Simulation summary

C15 GdFe2 (space group Fd-3m, cubic) by PBE -> atomic volume 16.1 Å^3/atom
penroseite (NiSe2) by vdW-DF3-opt2 -> atomic volume 17.1 Å^3/atom [expt.: volume 17.65 Å³/atom (diffraction)]
YAB (YAl3(BO3)4) by revTPSS -> atomic volume 9.1 Å^3/atom [expt.: volume 9.02 Å³/atom (diffraction)]
Th3N4 (thorium nitride) (space group R-3m, rhombohedral) by B3LYP -> atomic volume 17.5 Å^3/atom [expt.: volume 16.94 Å³/atom (diffraction)]
BaCuTeF (space group P4/nmm, tetragonal) by HSEsol -> atomic volume 22.3 Å^3/atom
Hf2SnC MAX phase by MS2 -> atomic volume 17.1 Å^3/atom
ErCl3 (erbium chloride) (space group C2/m, monoclinic) by PBEsol -> atomic volume 31.8 Å^3/atom
gamma-CuBr by rVV10 -> atomic volume 23.6 Å^3/atom [expt.: volume 23.09 Å³/atom (diffraction)]
tetragonal TlInSe2 (space group I4/mcm) by HSE06+D3 -> atomic volume 26.6 Å^3/atom [expt.: volume 27.77 Å³/atom (diffraction)]
β-FeSO4 by HSE06+D3 (remark: D3 may have made this false) -> atomic volume 11.7 Å^3/atom [expt.: volume 11.81 Å³/atom (293 K, diffraction)]
BaGa2Ge2O8 (space group P2_1/c, monoclinic) by RPBE -> atomic volume 17.0 Å^3/atom [expt.: volume 15.61 Å³/atom (diffraction)]
CsOH (space group Cmc21) by PBEsol -> atomic volume 17.5 Å^3/atom
cubic Rb2S by B3LYP -> atomic volume 41.0 Å^3/atom [expt.: volume 37.31 Å³/atom (diffraction)]
IrS2 (iridium sulfide) (space group Pnma, orthorhombic) by B3LYP -> atomic volume 17.5 Å^3/atom [expt.: volume 16.54 Å³/atom (diffraction)]
Zr5Sn3 intermetallic (space group P6_3/mcm, hexagonal) by PBE0 -> atomic volume 22.5 Å^3/atom
spinel Fe2GeO4 by LDA -> atomic volume 10.0 Å^3/atom [expt.: volume 10.63 Å³/atom (diffraction)]
C40 VSi2 by PBE0 -> atomic volume 12.3 Å^3/atom [expt.: volume 12.82 Å³/atom (diffraction)]
C14 HfAl2 (space group P6_3/mmc, hexagonal) by PET-MAD (a learned potential that was trained on r2SCAN), at its own relaxed structure and not DFT's -> atomic volume 17.0 Å^3/atom
Cd4As2Br3 (space group Pa-3, cubic) by r2SCAN0 -> atomic volume 28.6 Å^3/atom [expt.: volume 27.95 Å³/atom (150 K, diffraction)]
Na2ZnSn2S6 (sodium zinc tin sulfide) (space group Fdd2, orthorhombic) by BLYP -> atomic volume 28.5 Å^3/atom [expt.: volume 25.28 Å³/atom (293 K, diffraction)]
NaSmP2S6 (space group P2_1/c, monoclinic) by LAK -> atomic volume 22.7 Å^3/atom [expt.: volume 21.80 Å³/atom (diffraction)]
galena (PbS) by rVV10 -> atomic volume 27.4 Å^3/atom [expt.: volume 25.91 Å³/atom (150 K, diffraction)]
Ta4AlC3 MAX phase by HSE06+D3 -> atomic volume 12.3 Å^3/atom [expt.: volume 12.64 Å³/atom (293 K, diffraction)]
In4(P2S6)3 (space group P21/c) by SCAN -> atomic volume 23.2 Å^3/atom [expt.: volume 22.39 Å³/atom (diffraction)]